Hf2Ge (I4/mcm), Zr on the Hf site, 6.25% Zr doping by DFT-r2SCAN -> average DOS within approximately ±0.4 eV of the Fermi level 0.374 states/eV per atom
B2 nickel monoaluminide (Pm-3m), (110)-oriented surface, d_slab = 4.1 Å by optB88-vdW -> work function φ 5.02 eV; vs measured: work function 4.8 eV (single crystal, (110) face)
Zr4C3N (R-3m), P on the C site (site 2 of 2), 1-in-12 replacement by DFT-PBEsol -> cell parameter a 3.312 Å, c lattice constant 32.38 Å, avg. dopant–NN distance (6 neighbors) 2.450 Å, relative change in mean atomic volume 2.413 %
ordered In0.5Ga0.5N (P3m1) by WC (remark: doubtful: it includes the strain energy of another functional's geometry) -> E_f -0.35 eV atom⁻¹
magnesium metasilicate ilmenite, (10-11)-oriented surface, d_slab = 8.0 Å by DFT-r2SCAN -> valence band maximum below the vacuum level 5.77 eV
IrPtNi2Si4 (Pm), Ge on the Si site (next to 2 Ir, 3 Ni and 1 Pt), 6.25% Ge doping by DFT-PBEsol -> average DOS within approximately ±0.4 eV of the Fermi level 0.300 states/eV per atom
ordered Sc0.25Ga0.75N (Pm-3m) by PET-OMAD-S (machine-learned potential) -> mixing energy relative to ScN and GaN in the Fm-3m structure 71.81 meV/atom
silicon carbide (P3m1), N on the C site (site 4 of 5), 1-in-20 replacement by revPBE (remark: doubtful: it includes the strain energy of another functional's geometry) -> substitutional energy -0.07 eV